* Cu2Ni3 [R-3m, No. 166]: HSE (remark: doubtful: it includes the strain energy of another functional's geometry) formation energy 0.0 eV/atom
* Bi2CaSn2 [R-3m, No. 166]: HSE mean atomic volume 32 Å³ per atom
* N2NbV [Pmm2, No. 25]: vdW-DF DOS within ~0.4 eV of EF 0.210 states/eV per atom, relative energy vs. Imm2 ordering 17.80 meV per atom
* HfO8Si2Sn [I-4m2, No. 119]: LAK mean atomic volume 11 Å³ per atom
* O2Pr2S [P-3m1, No. 164], (11-20) biaxial strain, ε∥ = +1.5%, ε⊥ = 0: r²SCAN largest atomic spin magnetic moment 1.837 μ_B
* Ga4Ni3Sr2Zn [P-4m2, No. 115]: WC theoretical band gap 0.0 eV
* Se4Ti3 [C2/m, No. 12], applied [010]–[001] shear of +1.2%: GGA-PBEsol average nearest-neighbor distance ⟨dNN⟩ 2.537 Å, shortest Se–neighbor distance in the first coordination shell 2.515 Å, longest center-to-vertex distance in the Se coordination polyhedron 2.716 Å
* GeNi2O4 [Fd-3m, No. 227]: TASK magnetization M 0.6 μB per atom
* IrNiSn8 [C222, No. 21]: LDA (remark: doubtful: it includes the strain energy of another functional's geometry) formation energy -0.1 eV/atom
* Hf4PdPt3 [Pm, No. 6]: LDA DOS within ~0.2 eV of EF 0.460 states/eV per atom
* Bi2Se2Te [R3m]: evGW0@r²SCAN theoretical band gap 0.7 eV; vs measured: Bi2Se2Te (alloy, R-3m): band gap = 0.25 eV (ARPES at 10-80 K)
* CuFe2InS4 [I-42m, No. 121]: OFR2 (remark: doubtful: it includes the strain energy of another functional's geometry) formation energy -0.5 eV/atom